Calculated properties

formula, symmetry, case, theory, remark, result, experiment
CsPO3, Pnma, gap: G0W0, "the Bethe-Salpeter equation (on r²SCAN's bands, from G0W0's gap)", -, computed first bright exciton energy (based on the G0W0 gap) 7.41 eV, -
Al2SrSi2, I4/mmm, -, r2SCAN, -, density 3.08 g cm⁻³; decomposition energy (negative if stable) 63 meV atom⁻¹; energy of cohesion 3.96 eV per atom; density of states at the Fermi level 0.14 per eV per atom, -
TaHfTe, P4/nmm, -, r²SCAN+rVV10, -, transport spin polarisation P_t (negative for minority spin) 0.0 %; root mean square Fermi velocity 3.91 10⁵ m/s; minimum directional plasma frequency 1.51 eV; electron mean free path–resistivity product λρ_0 21.1 10⁻¹⁶ Ω m²; minimum ρλ over the transport axes 15.4 10⁻¹⁶ Ω m²; ρλ along the worst axis 84.9 10⁻¹⁶ Ω m², -
Cu2BaO2, I4_1/amd, -, r²SCAN+rVV10, -, density 6.08 g cm⁻³; decomposition energy (negative if stable) 7 meV atom⁻¹; energy of cohesion 4.76 eV per atom, -
GaScO3, C2/m, -, an optimally tuned hybrid (PBE-based), -, tuned short-range Hartree–Fock exchange fraction 28.1 %; quadratic spread of the Wannier function used to tune the functional 0.95 Å², -
IrOBr2, Immm, -, vdW-DF3-opt2, -, net magnetic moment μ 0.00 Bohr magnetons per atom, -
GaAgSiSe4, Pc, -, r2SCAN, -, cell volume per atom 25.3 Å³ per atom, -
Sn2Pb3Ba, P-3m1, -, r2SCAN, -, cell volume per atom 32.5 Å³ per atom, -
LuCo3B2, P6/mmm, -, r²SCAN+rVV10, -, cell volume per atom 10.4 Å³ per atom, volume 10.77 Å³/atom (diffraction)
GaZnON, P3m1, -, r²SCAN+rVV10, -, formation energy per atom -1.20 eV per atom, -
Ag2CsHS2, P3m1, -, r2SCAN, -, formation energy per atom -0.42 eV per atom, -
cubic BiAuCa, -, "temperature: 300, doping: 20", scattering in proportion to the density of states in r²SCAN with spin-orbit coupling, -, thermoelectric power for 10²⁰ electrons/cm³ at 300 K assuming a relaxation time inversely proportional to the density of states -21 μV K⁻¹; Seebeck coefficient at 300 K and a hole concentration of 10²⁰ cm⁻³ (scattering rate proportional to the DOS) -20 μV K⁻¹, -
TiThBr4Cl4, C2, -, r²SCAN+rVV10, -, computed Kane energy E_P of the lowest direct interband transition 0.25 eV, -
beta-manganese(II) selenide, -, -, r2SCAN, -, "conduction-band density of states effective mass 1.24 m_0; effective electron mass m_n* in the direction of lowest mass 1.28 m_0; electron effective mass in the heaviest direction 1.28 m_0; energy of the next band above the CBM at the same k-point, relative to the CBM 0.57 eV; m*_DOS,h 9.27 m_0; effective hole mass m_h* along the direction of smallest mass 4.29 m_0", -
cesium orthoarsenate, I-42m, -, "r²SCAN, of the electrons alone, at long wavelengths", -, real part of the refractive index 1.648; optical birefringence 0.004, -
PtInAl, F-43m, -, r2SCAN, -, formation energy per atom -0.70 eV per atom, -
boric oxide, Fdd2, -, "r²SCAN, for one domain at 0 K", -, magnitude of the longitudinal piezoelectric coefficient d_33 along c 2.2 pC/N, -
Ba2PCl, R-3m, -, HSE06, -, computed minimum vertical gap between the valence and conduction bands 1.90 eV, -
Sc6MgS8, Fm-3m, -, PBEsol, -, computed band gap 0.00 eV, -
Ag2CuY2, I4/mmm, -, PBEsol, -, "mean linear thermal expansion coefficient at 300 K (full QHA, PBEsol) 15.6 ×10⁻⁶ K⁻¹; degree of compensation of positive thermal expansion by NTE modes at T = 300 K, calculated with PBEsol 3 %; mismatch in average coefficient of linear thermal expansion (CLTE) at 300 K against a reference of 21 × 10⁻⁶/K (PBEsol) 6.7 ×10⁻⁶ K⁻¹", -
NaUTeO6, C2/m, -, r2SCAN, without LO-TO splitting, top zone-centre optical mode 774 cm⁻¹, -
WBe4N4, P6_3/mmc, -, r2SCAN, -, formation energy per atom -0.89 eV per atom, -
Rh2LiP, Fm-3m, -, r2SCAN, -, formation energy per atom -0.70 eV per atom, -
HgPb2O2I2, C2/m, -, r²SCAN+rVV10, -, exfoliation energy 24.7 meV Å⁻², -
SrAs2O6, P-31m, -, r²SCAN+rVV10, -, formation energy per atom -2.00 eV per atom, -
TbWC2, Pnma, -, r2SCAN, -, root mean square Fermi velocity 4.28 10⁵ m/s, -
LiKO, Cmce, "temperature: 300, carriers: electrons, doping: 19", r2SCAN, -, CBM deformation potential E_def 2.6 eV; electronic contribution to the dielectric constant as entered in AMSET 2.8; AMSET input static dielectric constant ε_0 9.3; effective polar phonon frequency in energy units 42 meV; P-wave modulus (AMSET input) 59 GPa, -
Hg4LaCa, P6/mmm, -, PBEsol with the coupling to phonons, -, electronic heat capacity coefficient γ_el 12.12 mJ/(mol K²), -
Li6NHBr2, Fm-3m, -, r²SCAN+D4, -, cell volume per atom 14.5 Å³ per atom, -
Y6Se5, C2/m, -, r2SCAN, -, hyperbolic bandwidth 0.00 eV; CIELAB chroma 21; L* 80; a* (CIE 1976 L*a*b*) 2; colour coordinate b* 21; lowest plasma energy E_p over electric-field directions 2.53 eV, -
GaZnSbTe, R3m, "temperature: 300, grain: 50", Boltzmann equation in PET-MAD (on a structure that the potential relaxed and DFT didn't), -, cutoff MFP giving half of the total lattice thermal conductivity at 300 K by the BTE with a machine-learned force field 196.8 nm; mean LTC in 50 nm grains at 300 K from Boltzmann transport calculations using a machine-learned force field 5.3 W m⁻¹ K⁻¹, -
Mg2Th, P6_3/mmc, -, PBEsol, -, electron-phonon-coupling-weighted log-average phonon energy 6.4 meV; clean-limit London penetration depth 86 nm; intrinsic coherence length ξ_0 72 nm; relative spread of the superconducting gap Δ_k across the Fermi surface 33 %; twice the first moment of the Eliashberg function α²F(ω) 85 meV², -